Calculated properties

Within DFT-PBEsol, NbZn2Ga (P4/mmm) is found to have a volume of 14.7 Å³ per atom.
zirconium disulfide (R-3m) (-1% biaxial strain parallel to (0001)) was studied in PET-OMAD-S+D3(BJ) (machine-learned potential), where its volume equals 20.3 Å³ per atom.
Within hybrid DFT (HSE06), MoAgCu2 (Pmm2) is found to have a volume of 14.3 Å³ per atom.
Ti3Mn2Fe (P4/mmm) (+3% biaxial strain parallel to (001)) was studied in DFT (r2SCAN) (remark: doubtful), where its volume equals 14.4 Å³ per atom.
YRh2GaBC (Fmm2) was studied in DFT (r2SCAN), where its volume equals 14.5 Å³ per atom.
Within DFT-PBEsol, Ta2P (P-62m) is found to have a volume of 15.3 Å³ per atom.
Within hybrid DFT (HSE06), MgCu2In2S5 (Cm) (+4.5% biaxial strain parallel to (010)) is found to have a volume of 23.1 Å³ per atom.
LaZn4Pd (F-43m) was studied in DFT (r2SCAN), where its volume equals 17.6 Å³ per atom.
TaRh2 (Cmcm) (-1.2% biaxial strain in the (010) plane) was studied in DFT (r2SCAN), where its volume equals 14.8 Å³ per atom.
Within PET-OMAD-S (machine-learned potential), 4H-germanium (P63/mmc) (P63/mmc starting geometry) is found to have a volume of 22.8 Å³ per atom. Experiment gives Ge (Fd-3m) a volume of 22.64 Å³/atom (298 K, diffraction).
Sr2AgAs (R-3m) was studied in DFT-PBEsol, where its volume equals 32.6 Å³ per atom.
Within DFT-PBEsol, RbVOCl4 (C2) is found to have a volume of 25.1 Å³ per atom.
silver bismuthate (C2/m) was studied in HISS, where its volume equals 15.3 Å³ per atom. In the lab, AgBiO3 (R-3) shows a volume of 14.81 Å³/atom (diffraction).
Ni2Ga2Al (P-3m1) (-1% biaxial strain parallel to (0001)) was studied in optB86b-vdW, where its volume equals 13.5 Å³ per atom.
In3AlP4 (R3m) was studied in DFT (LDA), where its volume equals 23.6 Å³ per atom.
LuTaS4 (C2/c) was studied in SevenNet-0 (machine-learned potential), where its volume equals 21.3 Å³ per atom.
Within DFT (LDA), TaWS3Se (P3m1) is found to have a volume of 18.4 Å³ per atom.
Within DFT (r2SCAN), InGa3PSb3 (R3m) is found to have a volume of 28.0 Å³ per atom.
Rh4As4SO3 (Cm) was studied in HISS, where its volume equals 14.2 Å³ per atom.
Within PET-MAD-S 1.6 (machine-learned potential), MgScPtZn (F-43m) is found to have a volume of 16.9 Å³ per atom.
Within OFR2, Ni2GeSi (Pmc21) is found to have a volume of 12.5 Å³ per atom.
BaPdAs (P-6m2) was studied in rSCAN, where its volume equals 26.4 Å³ per atom.
Within SevenNet-l3i5 (machine-learned potential), SeO2 (Ama2) (remark: doubtful: it relaxed to a cell whose proportions differ from the given one's by over 8%) is found to have a volume of 16.9 Å³ per atom. As measured, SeO2 (P42/mbc) has a volume of 14.65 Å³/atom (173 K, diffraction).
Within DFT (r2SCAN), CdHg3STe3 (Amm2) (+0.8% biaxial strain parallel to (001)) is found to have a volume of 33.0 Å³ per atom.